{"compound": "Fr2RaZn3F12 (francium radium zinc fluoride)", "space_group": "R-3m", "method": "r2SCAN", "transport spin polarization Pt [%]": -100}
{"compound": "C16H16ClN3O4", "space_group": "P-1", "method": "r2SCAN+rVV10", "atomic volume [Å³ per atom]": 9.6}
{"compound": "FrNaPbF6 (francium sodium lead fluoride)", "space_group": "P312", "method": "r2SCAN", "ΔE_hull [meV atom⁻¹]": 23, "crystallographic density Dx [g cm⁻³]": 4.74, "formation energy per atom including spin-orbit coupling [eV per atom]": -2.543}
{"compound": "KTlSnF6 (potassium thallium tin fluoride)", "space_group": "P-31c", "method": "r2SCAN", "energy separation between the two highest valence bands [eV]": 0.14}
{"compound": "FeCrN2", "space_group": "I-42d", "method": "r2SCAN", "product of resistivity and electron mean free path along the least favourable axis [×10⁻¹⁶ Ω m²]": 31.6, "transport spin polarization Pt [%]": -100}
{"compound": "ordered Zr0.75Ti0.25Fe2", "space_group": "R3m", "method": "r2SCAN", "EFG Vzz (Ti) [×10²¹ V/m²]": -0.09, "electric field gradient asymmetry η at the titanium nucleus": 0.00, "Ti quadrupolar coupling constant CQ (absolute value) [MHz]": 0.521, "highest Ti NQR frequency [MHz]": 0.112}
{"compound": "Na5AgS3 (sodium silver sulfide)", "space_group": "C2/c", "method": "r2SCAN", "mean Na Bader volume [Å³]": 9.8, "mean Ag Bader volume [Å³]": 26.7, "mean S Bader volume [Å³]": 41.1}
{"compound": "PbPa2O7 (lead protactinium oxide)", "space_group": "R-3m", "method": "r2SCAN shifted to the HSE06 gap", "index of refraction at 589 nm for light polarized perpendicular to the c-axis": 2.73, "nc(589 nm)": 2.85}
{"compound": "MnRhVSe4", "space_group": "P1", "method": "r2SCAN", "E_form [eV per atom]": -0.77}
{"compound": "VPdAu intermetallic", "space_group": "C2/c", "method": "r2SCAN", "bulk modulus B [GPa]": 157}
{"compound": "Zr6RuIn intermetallic", "space_group": "R-3", "method": "r2SCAN", "E_form [eV per atom]": -0.25}
{"compound": "Y5Ge4 (yttrium germanide)", "space_group": "Cmce", "method": "r2SCAN", "atomic volume [Å³ per atom]": 24.4, "lab value": "Y5Ge4 (Pnma): volume 24.04 Å³/atom (298 K, diffraction)"}
{"compound": "Zr3Ni4Al2 intermetallic", "space_group": "C2/m", "method": "r2SCAN", "atomic volume [Å³ per atom]": 15.6}
{"compound": "Pd4Cu2Ag3 intermetallic", "space_group": "C2/m", "method": "r2SCAN", "density of electronic states at εF [per eV per atom]": 0.44}
{"compound": "YbPuO4 (ytterbium plutonium oxide)", "space_group": "R-3m", "method": "r2SCAN+U", "site-resolved magnetic moment (Yb) [μ_B]": -0.91, "site-resolved magnetic moment (Pu) [μ_B]": 2.91}
{"compound": "Ba4IrAu", "space_group": "I4/mcm", "system": "193Ir Mössbauer spectrum", "method": "r2SCAN", "Ir isomer shift relative to Ir metal [mm/s]": 2.37}
{"compound": "Ca5Cu3", "space_group": "I4/mcm", "method": "r2SCAN", "average partial charge on calcium by Bader partitioning [e]": 1.21, "average partial charge on copper by Bader partitioning [e]": -2.00}
{"compound": "RhSbTe", "space_group": "P213", "method": "r2SCAN", "E_form [eV per atom]": -0.56}
{"compound": "CaPd4Si4", "space_group": "P42/nmc", "method": "r2SCAN", "Pd quadrupolar coupling constant CQ (absolute value) [MHz]": 18.0, "highest Pd NQR frequency [MHz]": 5.14, "EFG Vzz (Si) [×10²¹ V/m²]": -3.60, "electric field gradient asymmetry η at the silicon nucleus": 0.55}
{"compound": "K2(H2O2)(C2O4)", "space_group": "C2/c", "method": "r2SCAN shifted to the HSE06 gap", "refractive index extrapolated to infinite wavelength": 1.54, "high-frequency dielectric constant": 2.38, "index of refraction at 589 nm": 1.56, "static electronic birefringence": 0.059, "589 nm birefringence": 0.063, "V-number": 59}
{"compound": "LaOS", "space_group": "I4/mmm", "method": "r2SCAN", "average electron effective mass [m₀]": 1.10}
{"compound": "C16H14N4NiO6S4", "space_group": "P-1", "method": "r2SCAN+rVV10", "Ni 3d electron count per atom (filled states)": 8.8, "occupied Ni 3d band centre relative to the VBM [eV]": -1.08, "C 2p electron count per atom (filled states)": 2.3, "occupied C 2p band centre relative to the VBM [eV]": -6.51, "O 2p electron count per atom (filled states)": 4.6, "occupied O 2p band centre relative to the VBM [eV]": -4.58}
{"compound": "BaSn intermetallic", "space_group": "Cmcm", "method": "r2SCAN", "EFG Vzz (Ba) [×10²¹ V/m²]": 2.70, "electric field gradient asymmetry η at the barium nucleus": 0.90, "Ba quadrupolar coupling constant CQ (absolute value) [MHz]": 15.4, "highest Ba NQR frequency [MHz]": 8.69, "EFG Vzz (Sn) [×10²¹ V/m²]": -19.7, "electric field gradient asymmetry η at the tin nucleus": 0.66}
{"compound": "Sr4GaSi3 (strontium gallium silicide)", "space_group": "Pmm2", "method": "r2SCAN", "remark": "metallic, and in good metals electrons carry most of the heat", "electronic thermal conductivity from the Wiedemann–Franz law at 300 K [W m-1 K-1]": 17, "K/μ": 1.31, "P-wave velocity VP [km s⁻¹]": 4.86, "shear sound velocity [km s⁻¹]": 2.99, "average sound velocity [km s⁻¹]": 3.30, "ΘD [K]": 321, "minimum lattice thermal conductivity [W m-1 K-1]": 0.65}
{"compound": "Rb3AlF7", "space_group": "P4/mbm", "method": "r2SCAN", "Al-3p N(EF) per eV per Al atom": 0.002, "F-2p N(EF) per eV per F atom": 1.48}
{"compound": "Ir2TaAl intermetallic", "space_group": "P4/mmm", "method": "r2SCAN", "bulk modulus B [GPa]": 275}
{"compound": "CaSc2Mg3", "space_group": "P4/mmm", "method": "r2SCAN", "Sc 3d electron count per atom (filled states)": 2.1, "band center ε_3d − EF of occupied Sc states [eV]": -0.90}
{"compound": "BaGeTeO6", "space_group": "P-6c2", "method": "r2SCAN + spin-orbit coupling", "spin splitting of the valence band [meV]": 0.00, "conduction band spin-splitting energy [meV]": 0.00}
{"compound": "C12H24Ba2Cl2N4NiO18", "space_group": "P-1", "method": "r2SCAN+U+rVV10 shifted to the HSE06 gap", "direct optical absorption onset E_onset at 1 μm⁻¹ [eV]": 4.28, "computed absorption onset relative to the band gap [eV]": 0.45, "direct optical absorption onset E_onset at 10 μm⁻¹ [eV]": 4.60, "linear absorption coefficient (direct transitions, 589 nm) [per μm]": 0.00, "theoretical maximum power conversion efficiency of a 0.5 μm thick solar cell from direct absorption [%]": 0.0}
{"compound": "ScNi2Si (scandium nickel silicide)", "space_group": "P63/mmc", "method": "r2SCAN", "mean Sc Bader volume [Å³]": 10.2, "mean Ni Bader volume [Å³]": 14.6, "mean Si Bader volume [Å³]": 15.0}
{"compound": "GaSeBr7", "space_group": "Pc", "method": "r2SCAN+rVV10", "me*[010] [m₀]": 1.4, "me* along a [m₀]": 1.6}
{"compound": "C14H13N3O6", "space_group": "P21", "method": "r2SCAN+rVV10", "ΔE_hull [meV atom⁻¹]": 377, "cohesive energy of the solid [eV per atom]": 4.92, "crystallographic density Dx [g cm⁻³]": 1.53}